Simulation summary

intermetallic Y4Ag3In (space group #123)
functional: r2SCAN meta-GGA
heat of formation: -0.42 eV atom⁻¹

In3Sc3Sb2Se4 (space group #2)
functional: PET-OMat-S (machine-learned potential)
cell volume per atom: 26.7 Å^3/atom

intermetallic TiFe4Ir (space group #216), spins up-up-down-down
functional: DFT (PBEsol)
electronic DOS in a window of about ±0.2 eV centered on the Fermi energy: 1.450 states/eV per atom
maximum local spin moment: 1.350 μ_B
ΔE vs. the FM-start solution: 98.30 meV per Fe atom

LaMnGe (space group Pmmn), spins 90° spiral
functional: HISS
computed bandgap: 0.00 eV

plutonium palladium silicide (PuPd2Si2) (space group #139)
functional: DFT (PBEsol)
cell volume per atom: 16.6 Å^3/atom

Pb2CdSnS4 (space group Cmmm)
functional: PET-MAD-S 1.6 (machine-learned potential)
lowest optical-branch frequency at the BZ center (negative for an imaginary mode): -62.55 1/cm

indium niobium vanadium oxide (In2NbVO8) (space group #3), on the lattice of In2TaNbO8
functional: LAK
effective mass of electrons: 2.39 m_e

zirconium iron antimonide (ZrFe2Sb) (space group #194)
functional: DFT (PBEsol)
remark: not the ground state
cell volume per atom: 15.6 Å^3/atom

Ti3Nb2V2N7 (space group R3m), at 20 GPa
functional: GFN1-xTB (tight binding)
cell volume per atom: 7.7 Å^3/atom

intermetallic LuZnSn2 (space group #129)
functional: DFT (PBEsol)
cell volume per atom: 21.6 Å^3/atom

indium copper oxide (InCuO) (space group #67)
functional: MACE-MPA-0 (machine-learned potential)
remark: without LO-TO splitting
highest-frequency Γ mode without LO–TO splitting: 612 1/cm

zirconium vanadium nitride (Zr3VN) (space group #12)
functional: r2SCAN meta-GGA
heat of formation: -0.70 eV atom⁻¹

SnVS3Se (space group #46), -1% biaxial strain in the (001) plane
functional: r2SCAN meta-GGA
net spin moment: 0.18 μ_B/atom

hcp Cd (space group P63/mmc), at 1.5 GPa
functional: PET-OMAD-S (machine-learned potential)
remark: without LO-TO splitting
highest-frequency Γ mode without LO–TO splitting: 115 1/cm

In2RuAlO6 (space group R-3)
functional: r2SCAN meta-GGA
net spin moment: 0.10 μ_B/atom

Pt2SSeTe2 (space group #160)
functional: BEEF-vdW
electronic DOS in a window of about ±0.2 eV centered on the Fermi energy: 0.466 states/eV per atom

Zr3Pt4Ge4 (space group Immm)
functional: DFT (PBEsol)
cell volume per atom: 16.9 Å^3/atom

Pt3SnS3Se5 (space group #6)
functional: r2SCAN+rVV10
computed bandgap: 0.42 eV

intermetallic Ag2Al5 (space group #12)
functional: OFR2
electronic DOS in a window of about ±0.2 eV centered on the Fermi energy: 0.375 states/eV per atom

C8H14O4 (space group P1), at 0.5 GPa
functional: rVV10
cell volume per atom: 7.8 Å^3/atom
experiment: C8H14O4 (P1) at ambient pressure: volume = 8.53 Å³/atom (296 K, diffraction)

intermetallic FePt (space group #166)
functional: LDA (VWN)
electronic DOS in a window of about ±0.2 eV centered on the Fermi energy: 0.791 states/eV per atom
mean Fermi velocity ⟨v_F⟩: 4.350 10⁵ m/s
spin polarisation in the vicinity of the Fermi level: -43.18 %
maximum local spin moment: 2.785 μ_B
experiment: FePt (CuAuI type, P4/mmm): ordered moment = 2.8 μB (for Fe, 300 K, atomically ordered)

L21 FeCo2Si, +5.4% shear strain between [001] and [110]
functional: PBEsol+SOC
remark: doubtful: the average over energy may be far from the value at the Fermi level itself, and can even change the other way
electronic DOS in a window of about ±0.2 eV centered on the Fermi energy: 1.155 states/eV per atom

Y4LuP5 (space group I4/m)
functional: PET-OMat-S (machine-learned potential)
compression modulus: 84 GPa

AgLuKFrCl6 (space group #216)
functional: SCAN
computed minimum direct band gap: 4.485 eV